Calculated properties

cubic sodium selenoantimonate (I-43m, no. 217) ((001)-plane biaxial strain: +2%) was studied in GGA-PBEsol, where its ρ equals 4.040 g/cm³, its average nearest-neighbor distance equals 2.715 Å, its shortest bond length from Sb to its first coordination sphere equals 2.503 Å, its largest Sb–ligand distance in the first coordination shell equals 2.503 Å and its perpendicular strain ε_⊥ along the (001) normal equals -1.494 %. Lu2NbVO8 (I-4, no. 82) was studied in GGA-PBEsol, where its ρ equals 7.484 g/cm³, its average nearest-neighbor distance equals 1.875 Å, its lattice constant a equals 5.047 Å, its c equals 10.83 Å and its average Lu-site bond length (8 nearest neighbors) equals 2.307 Å. Within r²SCAN, IrNi3SiGe3 (Pm, no. 6) is found to have a ρ of 9.376 g/cm³, an average nearest-neighbor distance of 2.348 Å, a lattice constant a of 5.296 Å, a unit-cell parameter b of 3.452 Å, a c of 5.951 Å and a β angle of the conventional unit cell of 90.36 deg. KRbFe4As4 (Cmmm, no. 65) was studied in GGA-PBE, where its ρ equals 5.271 g/cm³, its average nearest-neighbor distance equals 2.567 Å, its lattice constant a equals 5.281 Å, its unit-cell parameter b equals 14.63 Å, its c equals 5.281 Å and its average K-site bond length (12 nearest neighbors) equals 3.555 Å. Within GGA-PBEsol, NaLiSe2 (P3m1, no. 156) (P3m1 ordering, 25% unlike pairs) is found to have a ρ of 3.553 g/cm³, an average nearest-neighbor distance of 2.655 Å, a lattice constant a of 4.421 Å and a c of 20.75 Å. GeSiO4 (C2, no. 5) (C2 ordering, 38% unlike pairs) was studied in GGA-PBE, where its ρ equals 2.812 g/cm³, its average nearest-neighbor distance equals 1.677 Å, its lattice constant a equals 17.57 Å, its unit-cell parameter b equals 8.816 Å, its c equals 5.193 Å and its β angle of the conventional unit cell equals 104.7 deg. Within GGA-PBE, PbCaTa2O6 (I-42m, no. 121) is found to have a ρ of 8.883 g/cm³, an average nearest-neighbor distance of 2.158 Å, a lattice constant a of 5.683 Å, a c of 8.163 Å and an average Pb-site bond length (12 nearest neighbors) of 2.867 Å. Within GGA-PBE, CuPt-ordered InGaSb2 is found to have a ρ of 5.341 g/cm³, an average nearest-neighbor distance of 2.741 Å, a lattice constant a of 4.545 Å, a c of 22.32 Å and an average Ga-site bond length (4 nearest neighbors) of 2.739 Å. GaSc2BN4 (Pm, no. 6) was studied in GGA-PBEsol, where its ρ equals 4.563 g/cm³, its average nearest-neighbor distance equals 1.789 Å, its lattice constant a equals 4.584 Å, its unit-cell parameter b equals 3.037 Å, its c equals 5.923 Å and its β angle of the conventional unit cell equals 91.83 deg. SrHg2As2 (P-3m1, no. 164) was studied in r²SCAN, where its ρ equals 8.041 g/cm³, its average nearest-neighbor distance equals 2.806 Å, its lattice constant a equals 4.519 Å, its c equals 7.456 Å and its average Hg-site bond length (4 nearest neighbors) equals 2.779 Å. Within LDA, CsNa4 (Immm, no. 71) is found to have a ρ of 1.682 g/cm³, an average nearest-neighbor distance of 3.616 Å, a lattice constant a of 4.453 Å, a unit-cell parameter b of 5.935 Å, a c of 16.80 Å and an average Na-site bond length (14 nearest neighbors) of 4.230 Å. LiNi2Sn (Fm-3m) (-1% biaxial strain in the (110) plane) was studied in GGA-PBE, where its ρ equals 7.526 g/cm³, its average nearest-neighbor distance equals 2.572 Å, its shortest bond length from Ni to its first coordination sphere equals 2.568 Å, its largest Ni–ligand distance in the first coordination shell equals 2.617 Å and its perpendicular strain ε_⊥ along the (110) normal equals 0.841 %. SnSrHfTiO6 (Pmm2, no. 25) was studied in GGA-PBEsol, where its ρ equals 6.652 g/cm³, its average nearest-neighbor distance equals 2.028 Å, its lattice constant a equals 5.595 Å, its unit-cell parameter b equals 5.610 Å and its average Sn-site bond length (12 nearest neighbors) equals 2.848 Å. Ta2CAl (R-3m) was studied in GGA-PBEsol, where its ρ equals 11.52 g/cm³, its average nearest-neighbor distance equals 2.344 Å, its lattice constant a equals 3.080 Å, its c equals 21.11 Å and its average Al-site bond length (12 nearest neighbors) equals 2.991 Å. Experiment gives Ta2CAl (P63/mmc) a density of 11.46 g/cm³. PrLuAgZn (P4mm, no. 99) was studied in GGA-PBEsol, where its ρ equals 9.155 g/cm³, its average nearest-neighbor distance equals 3.000 Å, its lattice constant a equals 3.470 Å, its c equals 7.369 Å and its average Lu-site bond length (8 nearest neighbors) equals 2.955 Å. Within GGA-PBEsol, RuMo2Al (Fm-3m, no. 225) is found to have a ρ of 9.062 g/cm³, an average nearest-neighbor distance of 2.670 Å, a lattice constant a of 6.167 Å and an average Mo-site bond length (8 nearest neighbors) of 2.670 Å. Within LDA, geikielite (MgTiO3) (R-3) is found to have a ρ of 4.029 g/cm³, an average nearest-neighbor distance of 1.889 Å, a lattice constant a of 5.006 Å, a c of 13.69 Å and an average Ti-site bond length (6 nearest neighbors) of 1.963 Å. Measurements on MgTiO3 (R-3) find a density of 3.895 g/cm³ (geikielite) and a = 5.054, c = 13.898 Å (ilmenite, ceramic, hexagonal setting, X-ray diffraction). AlSb (Cmcm) was studied in GGA-PBEsol, where its ρ equals 5.395 g/cm³, its average nearest-neighbor distance equals 2.794 Å, its lattice constant a equals 5.593 Å, its unit-cell parameter b equals 6.279 Å, its c equals 5.214 Å and its smallest separation between any aluminum atom and another atom equals 2.794 Å. When AlSb (F-43m) is measured, the density is 4.26 g/cm³ (300 K). caesium germanium chloride (R3m, no. 160) was studied in GGA-PBEsol, where its ρ equals 3.511 g/cm³, its average nearest-neighbor distance equals 2.688 Å, its lattice constant a equals 7.453 Å and its average Cl-site bond length (2 nearest neighbors) equals 2.644 Å. In experiments on CsGeCl3 (hexagonal), the density is 3.15 g/cm³ (298 K). Within GGA-PBEsol, BaMnSb2 (I4/mmm) (remark: not the ground state) is found to have a ρ of 6.303 g/cm³, an average nearest-neighbor distance of 2.987 Å, a lattice constant a of 4.412 Å, a c of 23.60 Å and an average Mn-site bond length (8 nearest neighbors) of 2.888 Å. In experiments on it, a = 4.53, c = 24.34 Å (diffraction). Within GGA-PBE, LaNi2Ge2 (I4/mmm, no. 139) is found to have a ρ of 7.560 g/cm³, an average nearest-neighbor distance of 2.569 Å, a lattice constant a of 4.217 Å, a c of 9.919 Å and an average La-site bond length (16 nearest neighbors) of 3.262 Å. Experiment gives LaNi2Ge2 (I4/mmm) a = 4.187, c = 9.918 Å (CeAl2Ga2 type). WCrS4 (P-6m2) was studied in rVV10, where its ρ equals 5.692 g/cm³, its average nearest-neighbor distance equals 2.381 Å, its lattice constant a equals 3.156 Å, its c equals 12.31 Å and its average W-site bond length (6 nearest neighbors) equals 2.429 Å. Within GGA-PBEsol, Cu3Co2Ni (P-3m1, no. 164) is found to have a ρ of 9.347 g/cm³, an average nearest-neighbor distance of 2.397 Å, a lattice constant a of 3.947 Å, a c of 4.835 Å and an average Cu-site bond length (8 nearest neighbors) of 2.418 Å. Within GGA-PBE, Sr2TiPbO6 (P4/mmm, no. 123) is found to have a ρ of 6.247 g/cm³, an average nearest-neighbor distance of 2.165 Å, a lattice constant a of 4.129 Å, a c of 8.207 Å and an average Pb-site bond length (6 nearest neighbors) of 2.109 Å.